Calculated properties

With DFT (PBEsol), we obtain for potassium copper telluride (KCuTe) (space group P2₁3) a density of 4.47 g cm⁻³ and an energy relative to the most stable decomposition products of 76 meV atom⁻¹.
Calculations on intermetallic Li₃YPt₂In₂ (space group R3m) with DFT (r2SCAN) yield an average volume per atom of 17.9 Å3/atom.
With DFT (r2SCAN), we obtain for Pd2AsP2Se (space group P21212) a density of 6.41 g cm⁻³, an energy relative to the most stable decomposition products of 93 meV atom⁻¹, a cohesive energy of 3.74 eV per atom and a total density of states (TDOS) at EF of 0.22 per eV per atom.
Calculations on intermetallic TaRu₃ (space group P6̄m2) with DFT (r2SCAN) yield a formation energy of 0.04 eV per atom.
Calculations on LiNbWO6 (space group P-421m) with DFT (r2SCAN) yield a shear elastic modulus of 67 GPa and a modulus of elasticity of 168 GPa.
Calculations on the (110) surface of antiperovskite Ca3SnO (space group Pm-3m) with DFT (r2SCAN) yield a surface energy σ of 0.95 J/m2.
With DFT (r2SCAN), we obtain for Lu6ThPdGe2Si10 (space group Pm) a K0 of 98 GPa.
Calculations on Cs₅Cd₄As₂Te₂I₃ (space group P4/mmm) with hybrid DFT (HSE06) yield a calculated VBM–CBM gap of 2.03 eV.
As measured, CaMg2AlN3 (hexagonal layered, split Al site, P63/mmc) has a band gap of 3.54 eV (powder, 300 K, diffuse reflection spectroscopy). Calculations on calcium magnesium aluminum nitride (CaMg₂AlN₃) (space group P6₃mc) with hybrid DFT (HSE06) yield a calculated VBM–CBM gap of 2.80 eV.
Calculations on strontium cadmium tungsten oxide (Sr₂CdWO₆) (space group P2₁/c) with a hybrid's calculation of manganese's light (HSE06 ΔSCF on r2SCAN+U's structure, scaled to measurement) yield an emission energy Eem of Mn²⁺ of 1.9 eV.
Calculations on the (101) face of lithium bismuth sulfide (Li₇BiS₂) (space group I4₁md) with r2SCAN+rVV10 yield a surface energy σ of 0.55 J/m2.
As measured, Ca3SiO (Pnma) has a volume of 20.98 Å³/atom (diffraction). Calculations on Ca₃SiO (space group R3̄m) with hybrid DFT (HSE06) yield an average volume per atom of 21.1 Å3/atom.
Calculations on the (100) surface of BiHf4Zr3O16 (space group P1) with DFT (r2SCAN) (remark: may be polar) yield a surface energy σ of 1.17 J/m2.
Calculations on intermetallic PtCu (space group P6̄m2) with DFT (r2SCAN) yield an average volume per atom of 13.7 Å3/atom.
Calculations on hafnium antimonide (HfSb) (space group Cmcm) with DFT (r2SCAN) (remark: the magnetic order is undecided) yield a magnetization M of 0.00 μB per atom.
Calculations on Mg₂GeSe₄ (space group Pnma) with DFT (r2SCAN) yield a density of 4.33 g cm⁻³, an energy relative to the most stable decomposition products of -14 meV atom⁻¹ and a cohesive energy of 3.48 eV per atom.